DFT results

Compound  Symmetry  experiment  Method  ΔH$_{f}$ [eV atom⁻¹]
ZnC$_{8}$N$_{6}$  Pmna  -  r2SCAN+rVV10  0.38
MgMo2CH4  R-3m  -  r2SCAN meta-GGA  0.00
Li$_{7}$Cu$_{4}$Si$_{4}$  P$\bar{4}$3m  -  r2SCAN meta-GGA  -0.21
vulcanite (copper monotelluride)  Pmmn  formation enthalpy = -23.5 kJ/mol (give or take 0.016, at 298 K, from the electromotive force of cells)  DFT-LDA  -0.04
Ge$_{2}$SbTe$_{2}$  I4/mmm  -  r2SCAN meta-GGA  0.04
Nb$_{4}$N$_{3}$  P$\bar{3}$m1  -  GGA-PBEsol  -1.05
CePtN  Cmcm  -  r2SCAN meta-GGA  -1.06
RhPS  R3  -  r2SCAN meta-GGA  -0.86
scheelite strontium tungstate  -  formation enthalpy = -1639.7 kJ/mol (tetragonal, 298 K)  HSE06 hybrid DFT  -2.69
copper(I) vanadate (Cu$_{3}$VO$_{4}$)  I$\bar{4}$2m  -  r2SCAN+rVV10  -1.36
MgI3(SCN)  Pmn21  -  r2SCAN+rVV10  -0.33
Mg$_{3}$AlN$_{3}$  R3m  -  r2SCAN meta-GGA  -1.05
Y$_{3}$PbC  Pm$\bar{3}$m  -  r2SCAN meta-GGA  -0.71
Rb2AgBiBr6  Fm-3m  -  r2SCAN+rVV10  -1.23
Li$_{6}$Rh$_{7}$Al$_{16}$  Fm$\bar{3}$m  -  r2SCAN meta-GGA  -0.72
ZrNbAs  Pnma  -  r2SCAN meta-GGA  -0.99
NiPtP4  P2/m  -  r2SCAN+rVV10  -0.57
rubidium calcium bromide (RbCaBr$_{3}$)  Pm$\bar{3}$m  -  r2SCAN+rVV10  -2.18
GeSi2N4  Fd-3m  -  r2SCAN meta-GGA  -0.81
TiNbSbO6  C2  -  r2SCAN meta-GGA  -2.63
HfRh$_{6}$Si$_{4}$  P$\bar{6}$m2  -  r2SCAN meta-GGA  -0.94
TmAg₂AsS₄  P2  -  r2SCAN meta-GGA  -0.82
magnesium nitride (Mg$_{3}$N$_{2}$)  P$\bar{3}$m1  Mg3N2 (cubic, Ia-3): formation enthalpy = -461 kJ/mol  r2SCAN meta-GGA  -0.77
Li2ZrP2  P-3m1  -  r2SCAN meta-GGA  -1.09